Computed values

At the DFT-HSE06 level, a thin (111)-oriented layer of YbIn3 (ca. 8 Å thick, outermost indium exchanged for lead) (remark: doubtful) shows a DOS within ~0.2 eV of EF of 0.117 states/eV per atom.
At the PET-OMat-S (machine-learned potential) level, the (110) surface of Sc4ZrAg5 (P4/mmm) (9.5 Å film) shows a surface energy of 1.05 J/m^2.
According to r2SCAN+D3(BJ), a neutral Ga-on-Sb antisite (next to 4 In) in In3GaPSb3 (P1) (32-atom cell, from the pure elements) has an energy of formation of 1.55 eV.
According to r2SCAN+SOC, Ga_i^× in ordered Ga0.25Al0.75As0.5Sb0.5 (P-4m2) (supercell size: 32 atoms, reference: pure elements) (remark: doubtful: it includes the strain energy of another functional's geometry) has an energy of formation of 2.53 eV.
At the DFT (LDA) level, a (110) slab of BaScAuTe3 (P21/m) (11.5 Å slab) shows a computed minimum direct band gap of 0.845 eV.
At the DFT-r2SCAN level, a freestanding sheet of NbMo3S4Se4 (Cm) (layer number N = 1) shows a DOS within ~0.2 eV of EF of 0.292 states/eV per atom.
At the DFT-r2SCAN level, Rh2CoAl (P3m1) shows an a-axis length of 2.697 Å, a c lattice constant of 8.270 Å, a density of 9.298 g/cm³, an average nearest-neighbour interatomic distance of 2.525 Å and a shortest nearest-neighbor distance of 2.492 Å.
According to DFT-r2SCAN, Ca2Cu4SiGe (P-3m1) has an a-axis length of 4.109 Å, a c lattice constant of 9.887 Å, a density of 4.998 g/cm³, an average nearest-neighbour interatomic distance of 2.533 Å and a shortest nearest-neighbor distance of 2.411 Å.
According to PET-MAD-S 1.6 (machine-learned potential), ordered LaRu2Al0.5In1.5B (I4mm) has a formation energy from the elements of -0.51 eV per atom.
According to rVV10, ScSiSe3 (R-3) has a bulk modulus B0 of 33 GPa.
At the TASK level, Rh_Mg in dimagnesium silicate (Fd-3m) (1/8 substitution) shows a total magnetic moment per cell of 1 Bohr magnetons and a maximum local spin moment of 0.814 Bohr magnetons.
At the DFT-HSE06 level, Pd substituting for Ru (site 1 of 5) in Ru4Ir (P-6m2) (4.17% Pd) shows a DOS within ~0.4 eV of EF of 0.637 states/eV per atom.
According to DFT-HSE06, Co_Ni in LaRhNiP2 (Cmme) (1/6 substitution) has a substitutional energy of 0.28 eV.
According to DFT-PBEsol, Al_Ga in GeGa2O4 (Ama2) (1/12 substitution) has a computed widest DOS gap near the Fermi level EF of 3.357 eV and a computed ε(lowest unoccupied) − ε(highest occupied) of 3.357 eV.
According to AM05, Pd substituting for Mo (site 2 of 2) in beta-MgMoO4 (C2/m) (1 in 4) (remark: doubtful) has a computed widest DOS gap near the Fermi level EF of 1.621 eV. When undoped MgMoO4 (C2/m) is measured, the band gap is 4.97 eV (single crystal, optical absorption edge).
At the PET-MAD-S 1.6 (machine-learned potential) level, H_i^× in TaNbMo5P7 (P3m1) (supercell size: 42 atoms, reference: pure elements) shows an energy of formation of 0.16 eV.
According to DFT-r2SCAN, a (110) slab of CaLaInGa (F-43m) (8.0 Å slab) has a surface energy of 0.76 J/m^2.
According to DFT-PBEsol, HfNbTi3C5 (I4mm) (remark: without LO-TO splitting) has a highest optical phonon frequency at Γ of 680 cm-1.
According to DFT-HSE06, a (0001) slab of MnIr2Al4 (R-3m) (6.7 Å slab) (remark: doubtful) has a magnetic moment per atom of 0.55 Bohr magnetons per atom.
According to PBEsol+D3(BJ), Bi2Sb4Se4Te5 (Cm) (remark: doubtful: it includes the strain energy of another functional's geometry) has a formation energy from the elements of -0.18 eV per atom.
According to DFT-r2SCAN, Li substituting for Hg (site 2 of 2) in Hg2SnSiAs4 (I-4) (1 in 8) has a substitutional energy of -0.81 eV.
According to DFT-HSE06, a (001) film of Mg4In5Ga (about 14 Å thick (on the ordered crystal's own axes), with Al for the outermost In) has a computed band gap Eg of 0.00 eV.
According to DFT-r2SCAN, a Rb dopant on a K site (next to 4 Bi, 1 K and 6 Na) in trigonal K$_3$Na$_3$Bi$_2$ (#156) (1/12 substitution) has a computed widest DOS gap near the Fermi level EF of 0.338 eV and a computed ε(lowest unoccupied) − ε(highest occupied) of 0.338 eV.
According to DFT-HSE06, a (100) slab of CaCu2Al2 (I4/mmm) (6.2 Å slab) (remark: doubtful: it includes the strain energy of another functional's geometry) has a surface energy of 1.12 J/m^2.
At the AM05 level, Ag3PO3 (R3c) (remark: doubtful: it includes the strain energy of another functional's geometry) shows a formation energy from the elements of -0.77 eV per atom.
At the DFT-r2SCAN level, the (110) surface of ScNiSn (F-43m) (6.5 Å film) shows a DOS within ~0.2 eV of EF of 0.897 states/eV per atom.
At the r2SCAN+SOC level, Ga_Zr^× (site 1 of 2) in Zr4AuGaN2 (P-6m2) (32 atoms/cell) shows a DOS within ~0.4 eV of EF of 0.419 states/eV per atom.
At the DFT-PBEsol level, Th3P4-type U3Sb4 shows an a-axis length of 8.951 Å. Experimentally, it has a = 9.112 Å (Th3P4 type).
According to DFT-r2SCAN, S_N (site 2 of 3) in SrZnC2N4 (P21/m) (1/16 substitution) has a computed ε(lowest unoccupied) − ε(highest occupied) of 1.166 eV.
According to r2SCAN+SOC, Zr substituting for Sc in Sc2RuNi (Fm-3m) (1 in 16) has a substitutional energy of -0.02 eV.
At the DFT-PBEsol level, ScHf4N4 (I4/m) shows a V/N of 12.7 Å^3/atom.
At the DFT-PBEsol level, the (100) surface of FeCoPd2 (I4/mmm) (3.7 Å film) shows a DOS within ~0.2 eV of EF of 1.018 states/eV per atom and a spin polarization ratio near the Fermi energy of -67.46 %.